DFT results

defect chalcopyrite mercury selenogallate, geometry optimized at the r²SCAN+rVV10 level
functional: CAM-B3LYP
calculated band gap: 4.26 eV
expt.: band gap = 1.95 eV (300 K, unpolarized, optical absorption)

spinel CdCr2S4 [Fd-3m]
functional: r2SCAN
spin moment of Cr: 2.81 μB
expt.: ordered moment = 3 μB (normal cubic spinel, single crystal, for Cr, 2 K, SQUID magnetometry)

NaMnF3 [Pnma]
functional: B3LYP
elastic constant C33: 95.6 GPa
elastic constant C44: 22.9 GPa
elastic constant C66: 26.3 GPa

FeSb2O4 [P42/mbc]
functional: PET-OMat, harmonic, on a structure that the potential relaxed and DFT didn't
remark: without LO-TO splitting
highest zone-center phonon frequency: 696 cm⁻¹
expt.: highest zone-centre phonon = 709 cm⁻¹ (polarised Raman)

Rb5Li6B11O22 [C2], r²SCAN-relaxed geometry
functional: G₀W₀@r2SCAN
calculated least direct gap: 7.93 eV

perovskite potassium trifluoronickelate [Pm-3m]
functional: r2SCAN+D4
lattice constant a: 4.000 Å
expt.: a = 4.001 Å (cubic perovskite, 78 K)

rock-salt ytterbium monoarsenide
functional: vdW-DF3-opt2
lattice constant a: 5.749 Å
expt.: a = 5.698 Å (diffraction)

monoclinic gallium sesquisulfide
functional: r2SCAN
remark: without LO-TO splitting
highest zone-center phonon frequency: 405 cm⁻¹
expt.: highest zone-centre phonon = 407 cm⁻¹ (powder, Raman scattering)